Simulation summary

| formula | symmetry | system | observed | functional | result |
|---|---|---|---|---|---|
| Cd4Se3S | Pm-3m, #221 | - | - | GGA-PBE | crystallographic density Dx 6.543 g/cm³; nearest-neighbor distance averaged over all atoms 2.836 Å; lattice parameter along the a axis 5.671 Å; ⟨dNN⟩ (Cd site, 6-fold coordination) 2.836 Å |
| CoFe intermetallic | Imma, #74 | ε_biax = -0.8% in the (001) plane | - | MACE-MPA-0 (machine-learned potential) | elastic strain energy 1.895 meV per atom; average in-plane normal stress (+ tensile, − compressive) -3.343 GPa |
| Nb2WTiO8 | Pm | +1.6% biaxial strain in the (001) plane, other dimensions held | - | GGA-PBE | density of electronic states g(E) within roughly 0.4 eV on either side of the Fermi level 0.528 states/eV per atom; average in-plane normal stress (+ tensile, − compressive) 7.454 GPa |
| beta-brass (CuZn) | Pm-3m, #221 | - | C44 82.4 GPa (single crystal), Poisson's ratio 0.356 (298 K, adiabatic, Hill average of single-crystal elastic constants, ultrasonic) | WC | elastic stiffness constant C44 95.57 GPa; νH 0.377 |
| 2H-WTe2 | P63/mmc | - | - | rev-vdW-DF2 | average volume per atom 25.5 A^3/atom |
| InGa2N2Sb | P3m1, #156 | - | - | PET-OMAD-S (machine-learned potential) | wavenumber of the lowest-lying optical phonon at the Brillouin zone centre (negative if imaginary) 35.71 1/cm |
| In6N5P | P3m1, #156 | ε_biax = +1.6% in the (0001) plane | - | r²SCAN | calculated Eg 0.00 eV |
| W2S3Se | - | sheet | - | PET-OMat-S (machine-learned potential) | ΔEf -0.76 eV atom⁻¹ |
| Rb3CsCl3I | Pm-3m, #221 | under uniaxial strain of +1% in the [110] direction | - | HSE06@PBE | calculated minimum direct energy gap 5.370 eV |
| strontium lead oxide (SrPbO3) | I4/mcm, #140 | - | SrPbO3 (Pnma): volume 14.54 Å³/atom (diffraction) | LAK | average volume per atom 15.3 A^3/atom |
| InGa3Se3S | P3m1 | -2.4% biaxial strain in the (0001) plane | - | PBE+D3(BJ) | lattice parameter along the a axis 3.697 Å; c-axis length 16.22 Å; crystallographic density Dx 5.130 g/cm³; nearest-neighbor distance averaged over all atoms 2.469 Å; shortest S nearest-neighbour distance 2.376 Å; longest S–X distance (X = first-shell neighbor) 2.376 Å |
| In4C2Ge | R3m, #160 | - | - | DFT-LDA | calculated Eg 0.00 eV |